HSE06, corrected for spin-orbit coupling predicts that monoclinic S3SnTl2 (C2/m) has a ΔHf of -0.39 eV/atom.
revTPSS gives orthorhombic Rh2S3 (Pbcn) a ΔHf of -0.44 eV/atom. Experiment gives Rh2S3 (Pbcn) a formation enthalpy of -262.47 kJ/mol (298 K).
DFT (r2SCAN) gives tetragonal Ag2Cs2S4Ti (P4_2/mcm) a ΔHf of -1.19 eV/atom.
hybrid DFT (HSE06) predicts that orthorhombic LuNi (Pnma) has a ΔHf of -0.44 eV/atom. As measured, LuNi (Pnma) has a formation enthalpy of -94.59 kJ/mol (powder, high-temperature direct synthesis calorimetry).